Simulation summary

In the lab, La2Hf2O7 (Fd-3m) shows a = 10.792 Å (polycrystal, 295 K, synchrotron X-ray diffraction).
Task: estimate the PBE0 result for pyrochlore La2Hf2O7 (space group Fd-3m).
Answer: length of lattice vector a 10.765 angstrom

Experimentally, CaTa4O11 (P6322) has a volume of 12.84 Å³/atom (diffraction).
Q: What does hybrid DFT (HSE06) give for calciotantite (CaTa4O11)?
A: The cell volume per atom is 12.8 Å³/atom.